First-principles data

[r2SCAN] Rb2PdO2 [Immm]: lowest ω_opt(Γ) (< 0 if imaginary) = 66.55 cm⁻¹
[PBEsol] Ta3Nb4Co6 [R-3m], ε_biax = +0.75% in the (0001) plane: near-Fermi-level density of states (DOS, window half-width ≈ 0.4 eV) = 1.036 states/eV per atom, strain energy per atom = 1.730 meV atom⁻¹, average of the two in-plane principal stresses (tension taken as positive) = 3.067 GPa
[PET-OMat-S (machine-learned potential)] Pt5NiAs [P4/mmm]: shear modulus (VRH average) = 61.39 GPa, E_VRH = 166.9 GPa, highest Gamma-point phonon wavenumber of the calculated cell = 232.7 cm⁻¹, Poisson's ratio from the Hill-averaged bulk and shear moduli = 0.359, longitudinal acoustic velocity (polycrystalline average) = 4.095 km/s, transverse wave speed c_T in a polycrystalline solid = 1.918 km/s
[PET-OMat-S (machine-learned potential)] Sc2Co3Si [P63/mmc]: formation energy from the elements = -0.60 eV per atom
[vdW-DF-C09] Hf3Sn2Se7Te3 [P3m1]: near-Fermi-level density of states (DOS, window half-width ≈ 0.4 eV) = 0.195 states/eV per atom
[PBEsol] RaMgSbH [P3m1], at the lattice parameters of RaMgAsH: harmonic mean of the directional hole effective masses = 0.572 m0, shear modulus (VRH average) = 30.52 GPa, E_VRH = 78.15 GPa, elastic tensor component C11 = 127.8 GPa, elastic tensor component C12 = 55.06 GPa
[r2SCAN+D3(BJ)] TiMo3Se6Te2 [Imm2], P = 8 GPa: longest Ti bond length in the first coordination shell = 2.537 angstrom, volumetric change = -11.65 %
[PBEsol] Au2Pb3 [P63/mmc], (0001) biaxial strain, ε_∥ = +1%, ε_⊥ = 0: near-Fermi-level density of states (DOS, window half-width ≈ 0.2 eV) = 0.508 states/eV per atom, strain energy per atom = 2.265 meV atom⁻¹, average of the two in-plane principal stresses (tension taken as positive) = 1.328 GPa
[SCAN+rVV10] SnSi5C2 [Pmm2]: near-Fermi-level density of states (DOS, window half-width ≈ 0.2 eV) = 0.240 states/eV per atom
[r2SCAN] CaNiO2 [P4/mmm], at 4 GPa: a = 3.738 angstrom, c-axis length = 3.158 angstrom, mass per unit volume = 4.921 g/cc, average nearest-neighbor distance = 2.013 angstrom, min. Ca–1NN distance = 2.447 angstrom, longest Ca bond length in the first coordination shell = 2.447 angstrom
[r2SCAN+rVV10] L12 CrPd3, (001) biaxial strain, ε_∥ = +1.6%, ε_⊥ = 0: net magnetic moment μ = 0.00 μB per atom
[OFR2] CdZnSi2O6 [P3m1]: E_onset (α = 10 μm⁻¹) = 2.869 eV, spectral reflectance at 589 nm = 15.28 %, optical constant n at 589 nm = 2.273, 589 nm extinction coefficient = 0.138, optical constant n at 193 nm = 2.176, 193 nm extinction coefficient = 0.523
[LDA] TaV6 [I4/mmm], at the lattice parameters of TaNb6: calculated E_g = 0.00 eV
[HSE06] Rb3Cs3Cd6AsP5 [P31m], -1.5% uniaxial strain along [1-100]: ⟨ε_⊥⟩ = 0.364 %
[r2SCAN+D3(BJ)] HfNbPtS6 [P3m1], (0001) biaxial strain, ε_∥ = -4.5%, ε_⊥ = 0: near-Fermi-level density of states (DOS, window half-width ≈ 0.2 eV) = 0.246 states/eV per atom, strain energy per atom = 59.37 meV atom⁻¹, average of the two in-plane principal stresses (tension taken as positive) = -11.24 GPa
[PET-OMAD-S+D3(BJ) (machine-learned potential)] Mo3S2Te4 [P3m1], at 4.5 GPa: volume = 19.9 Å³ per atom
[OFR2] Cr2Co [Fd-3m]: volume = 11.0 Å³ per atom
[PBEsol] AuBiS2 [R-3m]: lowest ω_opt(Γ) (< 0 if imaginary) = 53.76 cm⁻¹
[SOGGA] Zr4Hg [C2/m]: calculated E_g = 0.00 eV
[HSE06] hexagonal WO3 [P6/mmm], shear strain of +3.38% between the [1-100] and [0001] directions: calculated E_g = 1.70 eV [experiment: WO3 (P6/mmm): band gap 2.81 eV (nanostructure, UV-vis diffuse reflectance)]
[HSE06] LaAgIn2Al [I-4m2] (remark: doubtful: it includes the strain energy of another functional's geometry): formation energy from the elements = -0.43 eV per atom
[PBEsol] TaTiMn [Imma]: volume = 14.5 Å³ per atom
[PBEsol] Mn2FeIr2CoGa2 [P-4m2]: elastic tensor component C13 = 207.7 GPa, elastic tensor component C33 = 282.0 GPa, elastic tensor component C44 = 144.7 GPa, maximum local spin moment = 2.861 μ_B, Poisson's ratio from the Hill-averaged bulk and shear moduli = 0.339, longitudinal acoustic velocity (polycrystalline average) = 5.249 km/s
[r2SCAN] LaCr2AlO6 [R3] (remark: not the ground state): elastic tensor component C44 = 94.61 GPa, maximum local spin moment = 2.553 μ_B, Poisson's ratio from the Hill-averaged bulk and shear moduli = 0.287, longitudinal acoustic velocity (polycrystalline average) = 7.615 km/s, transverse wave speed c_T in a polycrystalline solid = 4.161 km/s, θ_D from the mean sound velocity = 625.5 K